DFT results

HfNb₅CrN₇ (No. 107) was studied in DFT (PBEsol), where its DOS within ~0.4 eV of E_F equals 0.442 states/eV per atom, its spin polarisation near the Fermi level equals 6.01 % and its highest spin moment of any atom equals 2.187 μB.
ZrNi₇ (No. 187) was studied in r2SCAN meta-GGA, where its C13 equals 142.6 GPa, its C33 equals 306.1 GPa, its C44 equals 53.95 GPa, its highest spin moment of any atom equals 0.695 μB, its Poisson's ratio (Voigt–Reuss–Hill average) equals 0.364 and its longitudinal acoustic velocity (polycrystalline average) equals 5.511 km s⁻¹.
Ti₂W₁₀Al₃Cu (No. 42) was studied in r²SCAN+D3(BJ)-ATM, where its mean atomic volume equals 15.2 Å^3/atom.
Within r2SCAN meta-GGA, beta-CoB₄O₇ (spins ferromagnetic) is found to have a lattice constant a of 10.86 Å, a unit cell dimension b of 6.461 Å, a length of lattice vector c of 5.176 Å, a ρ of 3.917 g/cm3 and a nearest-neighbor distance averaged over all atoms of 1.509 Å. Measurements on CoB4O7 (Cmcm) find a = 10.87 Å (single crystal, single-crystal diffraction, on the paper's own axes).
NpNi₂Si₂ (No. 139) was studied in HSE06 hybrid DFT, where its mean atomic volume equals 14.8 Å^3/atom.
BaYGe2 (Cmcm) was studied in r2SCAN meta-GGA, where its mean atomic volume equals 27.9 Å^3/atom.
Within TASK, Nb₂V₂Pt (No. 10) is found to have a DOS within ~0.4 eV of E_F of 1.026 states/eV per atom.
Within r2SCAN meta-GGA, ScGaGe (Cmcm) is found to have a Debye temperature (elastic) of 339.9 K.
Ca2AuO2I (R-3m) (+1.5% biaxial strain in the (10-10) plane, other dimensions held) was studied in DFT (PBEsol), where its optical transition energy (median) equals 6.233 eV, its energy difference ΔE with respect to the unstrained lattice equals 3.394 meV/atom and its average in-plane stress (tensile positive) equals 1.866 GPa.
Within DFT-LDA, ZrTeS2 (Pm) (+3% biaxial strain in the (001) plane, other dimensions held) is found to have a theoretical direct gap E_g,dir of 0.339 eV.
Hg3ZnSe3Te (Pm) was studied in Stillinger-Weber (force field), where its softest optical mode frequency at q = 0 (negative if unstable) equals 48.31 1/cm.
MgTaRuIr (No. 216) was studied in DFT (PBEsol), where its softest optical mode frequency at q = 0 (negative if unstable) equals 156.0 1/cm.
TiNb₃S₄Se₄ (No. 156) was studied in rVV10 (remark: doubtful: two programs disagree under rVV10), where its DOS within ~0.4 eV of E_F equals 0.556 states/eV per atom and its highest spin moment of any atom equals 0.377 μB.
MnAg₃ (No. 221) was studied in HSE06 hybrid DFT (remark: not the ground state), where its magnetization M equals 1.19 Bohr magnetons per atom.
NbB₂ (No. 166) was studied in PET-OMat-S (machine-learned potential), where its mean atomic volume equals 10.0 Å^3/atom.
Within DFT (PBEsol), Cs₃RbGa₄H₄ (No. 6) is found to have a mean atomic volume of 32.7 Å^3/atom.